First-principles data

In experiments on CaO11Ta4 (P6322), the band gap is 4.4 eV (powder). calciotantite (CaO11Ta4) was studied in r²SCAN, where its theoretical E_g (direct) equals 4.16 eV. Within r²SCAN, N6ReZr3 [Cmc2_1] is found to have a calculated density of 7.27 g/cm³, an energy above the convex hull of competing phases of 48 meV/atom, a cohesive energy (E_coh) of 6.57 eV/atom and a DOS at E_F of 0.38 per eV per atom. Within r²SCAN, Ni3Sc [R-3m] is found to have a maximum on-site magnetic moment of 0.34 μB, a saturation magnetization of 0.15 T, an abs((N_↑ − N_↓)/(N_↑ + N_↓)) at E_F of 45 % and a magnetic energy difference ΔE = E_other − E_FM (lowest-energy other order) of 8 meV per magnetic atom. A neutral O vacancy defect in CaTiO3 (calcium titanate) [R-3] (O-rich growth conditions) was studied in r²SCAN, where its ΔE_f equals 6.18 eV. InNZr2 [P6_3/mmc] was studied in r²SCAN, where its bulk modulus B equals 143 GPa. Within HSE06, on the structure from r²SCAN, Gd2O6S [C2/c] is found to have an electronic dielectric constant of 3.46. AgO2Pt [Pmmm] was studied in r²SCAN, where its V/N equals 14.1 A^3/atom. Pt6Sb [P63/m] was studied in r²SCAN, where its V/N equals 16.1 A^3/atom. Within r²SCAN+rVV10, Bi2ZnTe2S2 [R-3m] is found to have a net magnetic moment μ of 0.00 μB per atom. IPtSb [P2_1/m] was studied in r²SCAN+rVV10, where its shear modulus G equals 17 GPa and its elastic modulus equals 41 GPa. Bi2ClNbO5 [P-1] was studied in r²SCAN+D4, where its shear modulus G equals 42 GPa and its elastic modulus equals 104 GPa. Within r²SCAN, AlVO4 (aluminum vanadate) [P3_121] is found to have a net magnetic moment μ of 0.00 μB per atom. Within r²SCAN+rVV10, the (3-1-21) surface of SiTe2 (silicon ditelluride) [R3] (remark: perhaps lowered by a distortion) is found to have an E_surf of 0.45 J m⁻². The (100) surface of Br5Cs3Zn [I4/mcm] was studied in r²SCAN, where its E_surf equals 0.13 J m⁻². Cs2Ca6Au2PbSb3 [P4mm] (element: Cs) was studied in r²SCAN+rVV10, harmonic, where its lowest Γ-point optical phonon frequency (r2SCAN, negative if imaginary) equals 25 1/cm, its highest zone-centre mode frequency from r²SCAN, neglecting LO–TO splitting equals 213 1/cm, its DFT (r2SCAN) frequency of the lowest-lying period-doubling lattice mode (imaginary taken as negative) equals 9 1/cm, its most negative vibrational frequency with the r2SCAN meta-GGA (0 if all frequencies are real) equals 0 1/cm, its maximum phonon wavenumber at the r2SCAN level equals 229 1/cm and its phonon DOS centroid (r2SCAN) equals 105 1/cm. Within HSEsol, LiYH4 [Pban] is found to have a V/N of 10.6 A^3/atom.